DFT results

Within PBEsol, ordered CsSrP₀.₅As₀.₅ [P4mm, #99] (biaxially strained by -2.25% in the (001) plane) is found to have an energy relative to the unstrained cell of 4.408 meV/atom and a mean in-plane stress, positive in tension of -0.804 GPa.
Tc₂Ba₆N₆O [R-3, #148] was studied in PBEsol, where its lowest optical phonon at the zone centre (negative if imaginary) equals 58.94 cm⁻¹.
As measured, NbYO4 (C2/c) at ambient pressure has a volume of 12.36 Å³/atom (diffraction). tetragonal NbYO₄ [I4₁/a, #88] (external pressure of 1.5 GPa) was studied in PBEsol, where its volume equals 12.0 Å³ per atom.
Experimentally, unstrained MgSr2H6 (P-3m1) has a = 5.561, c = 4.171 Å (293 K, powder diffraction). MgSr₂H₆ [P-3m1, #164] (+1% [11-20] uniaxial strain) was studied in HSE06, where its lattice constant a equals 5.476 Å, its lattice constant c equals 4.179 Å, its density equals 3.129 g/cm³, its mean distance to the nearest neighbour equals 2.082 Å, its shortest distance from H to its first shell of neighbours equals 1.941 Å and its longest distance from H to its first shell of neighbours equals 1.953 Å.